Task: estimate the MACE-MPA-0 (machine-learned potential) result for Cu2CdSiO4 [P-3m1].
Answer: energy of formation -1.0 eV per atom

Q: What does HSE06@PBE give for GeSi3O8 [C2] (-1.6% uniaxial strain along [010])?
A: The calculated smallest direct gap is 6.843 eV.

Q: What does PET-MAD-S 1.6 (machine-learned potential) give for InGaAlSb3 [P3m1, No. 156]?
A: The lowest optical phonon at the zone centre (negative if imaginary) is 35.85 cm⁻¹.

Task: estimate the DFT-LDA result for alpha-dicobalt silicide (without spin polarization).
Answer: calculated band gap 0.0 eV
As measured, Co2Si (Pnma) has a band gap of 0 eV (metallic, no gap).

Task: estimate the MACE-MPA-0 (machine-learned potential) result for InGaAl2O6 [Cm] (-2% uniaxial strain along [100]).
Answer: volume 11 Å³ per atom

Q: What does PET-MAD-S 1.6 (machine-learned potential) give for ZnSn4SeTe4 [I4mm, No. 107]?
A: The energy of formation is -0.3 eV per atom.

Q: What does DFT (PBEsol) give for CdIn2S4 [Fd-3m]?
A: The density is 4.905 g/cm³, the mean distance to the nearest neighbour is 2.547 Å, the lattice constant a is 10.84 Å and the mean distance from the Cd site to its 4 nearest neighbours is 2.521 Å.
Experimentally, it has a density of 4.93 g/cm³ (spinel) and a = 10.82 Å.

Task: estimate the DFT (r2SCAN) result for Ba3TaTi2O9 [P4/mmm, No. 123] (under 6 GPa).
Answer: volume 13 Å³ per atom

Q: What does PBE0@PBE give for CdZn3Te4 [Cm, No. 8]?
A: The calculated band gap is 2.6 eV.

Task: estimate the r²SCAN+rVV10 result for pyrochlore lutetium stannate.
Answer: energy of formation -2.9 eV per atom

Task: estimate the DFT (r2SCAN) result for Mg3CdO4 [Cm, No. 8].
Answer: mean electron mass 0.33 electron masses

Q: What does PBE+D3(BJ) give for Fe4AsPCl2 [P4mm, No. 99]?
A: The calculated band gap is 0.0 eV.

Q: What does PET-OMat-S (machine-learned potential) give for Ge7C [Cm, No. 8]?
A: The shear modulus (Hill average) is 47.99 GPa and the Young's modulus (Hill average) is 116.6 GPa.

Q: What does MACE-MPA-0 (machine-learned potential) give for ScGa2AlO6 [R3] (-1.5% biaxial strain in the (0001) plane)?
A: The energy relative to the unstrained cell is 6.038 meV/atom and the mean in-plane stress, positive in tension is -6.555 GPa.

Q: What does HSE06@PBE give for Y2GeSiO7 [Cm, No. 8] ((010) in-plane biaxial strain of +1.5%, no out-of-plane cell relaxation)?
A: The calculated band gap is 6.0 eV.

Q: What does MACE-MPA-0 (machine-learned potential) give for CoAu2AgSn4 [P2/m, No. 10]?
A: The lowest optical phonon at the zone centre (negative if imaginary) is 20.59 cm⁻¹.

Q: What does DFT (PBEsol) give for aluminum vanadate [I-4m2, No. 119] (remark: doubtful)?
A: The mean electron mass is 0.43 electron masses.

Task: estimate the DFT (r2SCAN) result for rock-salt AlSb [Fm-3m].
Answer: density of states within about 0.2 eV of the Fermi level 0.524 states/eV per atom and mean Fermi velocity 8.737 10⁵ m/s

Task: estimate the DFT-LDA result for CaMoSe2Cl [I-4m2] (on the lattice of CaMoS2Cl).
Answer: density of states within about 0.2 eV of the Fermi level 0.517 states/eV per atom

Q: What does DFT (PBEsol) give for Ni3AgAl4 [Cmmm, No. 65]?
A: The density of states within about 0.2 eV of the Fermi level is 0.322 states/eV per atom.

Task: estimate the DFT (PBE) result for Zn4Sn2SiGeO12 [R3, No. 146] (under 10 GPa).
Answer: calculated band gap 1.9 eV

Task: estimate the rigid-ion Morse (force field) result for Sn3GeO8 [Cmmm, No. 65].
Answer: volume 11 Å³ per atom

Q: What does PET-OMat-S (machine-learned potential) give for GdY [R-3m] (remark: not the ground state)?
A: The lowest optical phonon at the zone centre (negative if imaginary) is 52.07 cm⁻¹.

Task: estimate the DFT (PBEsol) result for ZrMoO5 [Pm, No. 6] (-1% isotropic strain within the (010) plane).
Answer: volume 13 Å³ per atom

Q: What does r²SCAN+rVV10 give for alpha-boron suboxide (-0.8% [1-100] uniaxial strain)?
A: The volume is 7 Å³ per atom.
As measured, unstrained B6O (R-3m) has a volume of 7.34 Å³/atom (diffraction).

Task: estimate the DFT (PBE) result for BaCaTi2O6 [Imm2] (+2% biaxial strain in the (100) plane).
Answer: calculated band gap 2.4 eV

Task: estimate the GLLB-SC result for NaMgBO3 [C2/c] (+0.5% uniaxial strain along [100]) (remark: doubtful).
Answer: hole mass (harmonic mean over directions) 2.119 m_e

Q: What does GFN1-xTB (tight binding) give for WMoSe4 [P-6m2, No. 187] (+0.8% isotropic strain within the (0001) plane) (remark: doubtful: it relaxed to a cell whose proportions differ from the given one's by over 8%)?
A: The energy relative to the unstrained cell is 1.358 meV/atom and the mean in-plane stress, positive in tension is 1.377 GPa.

Task: estimate the DFT (PBE) result for Li8CoO6 [P63cm, No. 185].
Answer: largest spin moment on one atom 0.705 μB

Task: estimate the DFT (PBEsol) result for RhCuAl4 [P4/mmm, No. 123] (under 2.5 GPa).
Answer: density of states within about 0.2 eV of the Fermi level 0.461 states/eV per atom

Q: What does r²SCAN+rVV10 give for B2 MnPt [Pm-3m] (remark: not the ground state)?
A: The net moment is 2.3 μB per atom.

Task: estimate the EAM (force field) result for 2H-gold (+1% isotropic strain within the (11-20) plane).
Answer: volume 17 Å³ per atom
As measured, unstrained Au (P63/mmc) has a volume of 17.77 Å³/atom (diffraction).